compound  symmetry  case  method  remark  result  measured
ZrS₂I₂  -  Br substituting for I in a sheet, substitution level 1/12  HSE06  -  calculated max. energy gap near EF 2.401 eV; calculated gap between the highest occupied and lowest unoccupied levels 2.401 eV  -
Th₂Pd₂In(100) surface  P4/mbm  3.9-Å-thick slab  PET-MAD-S 1.6 (machine-learned potential)  -  surface energy 1.49 J/m²  -
AsPN₂F₄  Cm  -  TASK  doubtful  hole conductivity effective mass (directional harmonic mean) 3.156 m_e  -
BaIr₂Sn₂  Cmme  Al substituting for Sn (4-fold site), substitution level 1/12  AM05  -  DOS within ~0.4 eV of EF 0.579 states/eV per atom  -
LuMoO₄Cl(001) surface  P1̄  13.0-Å-thick slab  HISS+SOC  -  calculated Eg^dir 4.303 eV  -
Co₂Sb₃(101̄1) surface  R3̄c  7.9-Å-thick slab  r²SCAN+rVV10  -  work function Φ 4.73 eV  -
CaC₂N₂S₂  C2/c  -  HSEsol  -  volume per atom 16.8 A^3/atom  volume 17.37 Å³/atom (diffraction)
Hf2ZrMo3N6  P-62m  (10-10) surface, 8.8 Å film  PBEsol  -  work function Φ 4.07 eV  -